Calculations on monoclinic ZrSSe [No. 10] with vdW-DF yield an orientationally averaged effective hole mass (harmonic average) of 0.286 m₀.
Calculations on orthorhombic Rb2PdSSe [No. 44] with r2SCAN+rVV10 (remark: doubtful) yield an orientationally averaged effective hole mass (harmonic average) of 1.567 m₀.
With r2SCAN+D4, we obtain for CdZn4O5 [I-4] an orientationally averaged effective hole mass (harmonic average) of 0.412 m₀.
With r2SCAN+rVV10, we obtain for monoclinic Nb3VO10 [No. 6] (remark: doubtful) an orientationally averaged effective hole mass (harmonic average) of 3.431 m₀.
Calculations on rhombohedral Hg4SrZn3O8 [No. 166] with DFT (r2SCAN) yield an orientationally averaged effective hole mass (harmonic average) of 1.259 m₀ and a mixing enthalpy with respect to R-3m HgZnO2 and R-3m HgSrO2 of 61.35 meV/atom.
Calculations on a sheet of Sn3S4Se2 [R3] (3 layers) with MS-PBEl yield an orientationally averaged effective hole mass (harmonic average) of 0.548 m₀.
Calculations on KAsF6 [C2/m] with DFT (LDA) (remark: doubtful) yield an orientationally averaged effective hole mass (harmonic average) of 9.165 m₀.
Calculations on KNa7O4 [Imm2] with DFT-PBEsol (remark: doubtful) yield an orientationally averaged effective hole mass (harmonic average) of 4.360 m₀.
With DFT (r2SCAN), we obtain for monoclinic MgZnSiO4 [No. 8] (remark: doubtful) an orientationally averaged effective hole mass (harmonic average) of 3.126 m₀.
Calculations on monoclinic Y4In2O9 [No. 8] with DFT-PBEsol (remark: doubtful) yield an orientationally averaged effective hole mass (harmonic average) of 2.127 m₀.
Measurements on InCrO3 (Pnma) find an ordered moment of 2.5 μB (for Cr, 1.5 K, neutron powder diffraction). With HISS, we obtain for rhombohedral InCrO3 [No. 148] an orientationally averaged effective hole mass (harmonic average) of 1.683 m₀ and a highest spin magnetic moment among all atomic sites of 2.644 μB.
With r2SCAN+D3(BJ), we obtain for Bi2OS2 [C2/m] (remark: doubtful) an orientationally averaged effective hole mass (harmonic average) of 1.831 m₀.
With hybrid DFT (HSE06), we obtain for orthorhombic Li2PbS2Se [No. 36] an orientationally averaged effective hole mass (harmonic average) of 0.751 m₀.
With rev-vdW-DF2, we obtain for monoclinic SrCa5S6 [No. 12] an orientationally averaged effective hole mass (harmonic average) of 0.494 m₀.
With DFT (r2SCAN), we obtain for tetragonal Zr2Pt2AlBi [No. 122] an orientationally averaged effective hole mass (harmonic average) of 0.651 m₀.
With DFT-PBEsol, we obtain for monoclinic ordered Mg0.25Cd0.75S0.75Se0.25 [No. 8] an orientationally averaged effective hole mass (harmonic average) of 0.333 m₀, a modulus of rigidity (Hill average) of 16.92 GPa, a Young's modulus E in the Hill approximation of 46.23 GPa, an isotropic Poisson ratio (VRH) of 0.366 and a longitudinal wave velocity of the polycrystalline aggregate of 4.233 km s⁻¹.
With hybrid DFT (HSE06), we obtain for orthorhombic MgV2O5 [No. 63] (remark: doubtful) an orientationally averaged effective hole mass (harmonic average) of 5.355 m₀.
Calculations on a free-standing 2D crystal of monoclinic Hf3PtS8 [No. 10] (2 layers) with optB88-vdW yield an orientationally averaged effective hole mass (harmonic average) of 0.524 m₀.
Calculations on monoclinic CaMgO4 [No. 14] with DFT (r2SCAN) yield an orientationally averaged effective hole mass (harmonic average) of 1.988 m₀ and a mixing enthalpy with respect to Pa-3 MgO2 and Pa-3 CaO2 of 22.55 meV/atom.
With DFT (LDA), we obtain for Sn3SiAs4S4 [P1] an orientationally averaged effective hole mass (harmonic average) of 1.209 m₀.
Calculations on triclinic ordered Al0.75Ga0.25P0.25As0.5Sb0.25 [No. 1] with hybrid DFT (HSE06) yield an orientationally averaged effective hole mass (harmonic average) of 0.244 m₀ and a mixing enthalpy with respect to I-4 Ga4PAs2Sb and I-4 Al4PAs2Sb of 2.214 meV/atom.
With DFT (r2SCAN), we obtain for CsRb4Br5 [Immm] (remark: doubtful) an orientationally averaged effective hole mass (harmonic average) of 1.574 m₀.
With rVV10, we obtain for a free-standing 2D crystal of monoclinic ordered Sn0.75Ge0.25S0.25Se1.75 [No. 8] (1 layer) an orientationally averaged effective hole mass (harmonic average) of 0.368 m₀.
With LAK, we obtain for tetragonal K2AuBr5 [No. 107] an orientationally averaged effective hole mass (harmonic average) of 0.488 m₀.